When Si-I(001) (H-capped slab of thickness 5.4 Å) is calculated with DFT-PBEsol, the valence band maximum below the vacuum level is 5.36 eV.
When Pt4S2Se3Te3 (P3m1) is calculated with DFT (LDA), the average DOS within approximately ±0.4 eV of the Fermi level is 0.329 states/eV per atom.
When a sheet of HfPtS4 (C2/m) (2 layers) is calculated with HSE06@PBE, the theoretical minimum direct band gap is 2.046 eV.
When PdAl2 (Fm-3m) is calculated with DFT (LDA), the average DOS within approximately ±0.2 eV of the Fermi level is 0.388 states/eV per atom and the Fermi velocity averaged over the Fermi surface is 10.53 10⁵ m/s.
When In_Si in ordered TiSi0.5Ge0.5 (Pmmm) (1-in-8 replacement) is calculated with AM05, the average DOS within approximately ±0.4 eV of the Fermi level is 0.655 states/eV per atom.
We ran DFT-PBE on neutral V_Sb in InPt6Sb (P4/mmm) (32-atom host supercell, chemical potentials taken from the elemental phases) and found that its ΔEf is 1.66 eV.
When Sn3N4 (P31c) is calculated with DFT (r2SCAN), the a is 9.116 Å and the lattice constant c is 6.590 Å.
When Nb2ZnCdO7 (C2) is calculated with DFT-PBE, the volume per atom is 14.9 Å3/atom.
We ran rSCAN on a sheet of 4H-SnS2 (P63mc) (3 layers) and found that its theoretical minimum direct band gap is 1.882 eV. Measurements on bulk SnS2 (CdI2 type (C6), P-3m1) find a smallest direct gap of 2.88 eV (direct transition, optical absorption).
We ran optB88-vdW on a sheet of 3R-MoSe2 (R3m) (2 layers) and found that its theoretical minimum direct band gap is 1.362 eV. Experimentally, bulk MoSe2 (P63/mmc) has a smallest direct gap of 1.55 eV (single crystal, 300 K, A exciton transition energy, exciton binding not added, piezoreflectance).
When MgZnSi2N4 (Pc) is calculated with DFT (r2SCAN) (remark: doubtful: it includes the strain energy of another functional's geometry), the formation energy from the elements is -1.17 eV/atom.
We ran SCAN on Sn2CGe (P3m1) (remark: doubtful: it includes the strain energy of another functional's geometry) and found that its formation energy from the elements is 0.71 eV/atom.
We ran DFT-PBE on Hg_In in InGa2N3 (P3m1) (1-in-4 replacement) (remark: doubtful: it includes the strain energy of another functional's geometry) and found that its substitution energy E_sub is 3.04 eV.
We ran DFT-PBE on a thin (001)-oriented layer of HfC (ca. 12 Å thick, outermost hafnium exchanged for zirconium) and found that its average DOS within approximately ±0.2 eV of the Fermi level is 0.152 states/eV per atom.
We ran rev-vdW-DF2 on Al2Ga2Se3S3 (Cm) and found that its electron effective mass is 0.18 m_0.
When the (11-20) surface of EuZn2P2 (P-3m1) (8.0 Å film) is calculated with DFT-PBEsol (remark: doubtful), the average DOS within approximately ±0.2 eV of the Fermi level is 0.203 states/eV per atom and the spin polarisation in the vicinity of the Fermi level is 93.43 %.
When Al substituting for Si (next to 1 Ge and 3 Si) in GeSi3 (P3m1) (1 in 27) is calculated with DFT (LDA), the substitution energy E_sub is 0.59 eV.
When Co substituting for Os in ThOs2Si2 (I4/mmm) (1 in 10) is calculated with rVV10, the average DOS within approximately ±0.4 eV of the Fermi level is 0.474 states/eV per atom.
When BiSbSe2Te (R3m) is calculated with PBE+D3(BJ), the theoretical minimum direct band gap is 0.352 eV. As measured, BiSbSe2Te (alloy, R-3m) has a band gap of 0.16 eV (300 K, onset of infrared transmittance).
When the (10-10) surface of 4H-SiC (P63mc) (8.0 Å film, hydrogen-capped) is calculated with HSE06@PBE, the electron affinity χ is 1.84 eV.
We ran DFT (LDA) on AlSb(110) (F-43m) (8.8 Å thin film) and found that its valence band maximum below the vacuum level is 5.03 eV. When it is measured, the ionisation energy is 5.22 eV (single crystal, (110) face, 2e+17 carriers per cm³, 300 K, p-type, photoemission threshold).
We ran r²SCAN+SOC on Sr_K (next to 6 Cl) in ordered KCl0.75Br0.25 (R-3m) (in-plane biaxial strain of +1%, (0001) orientation (pseudocubic {111}), 1-in-16 substitution) (remark: doubtful: it includes the strain energy of another functional's geometry) and found that its substitution energy E_sub is 1.18 eV.
When neutral V_N (next to 6 Ti) in Ti2HfN3 (P-3m1) (supercell size: 24 atoms) is calculated with DFT-PBE, the average DOS within approximately ±0.4 eV of the Fermi level is 0.409 states/eV per atom.
When Ge2Si(100) (Imma) (H-capped slab of thickness 5.9 Å) is calculated with DFT-PBEsol, the electron affinity χ is 3.23 eV.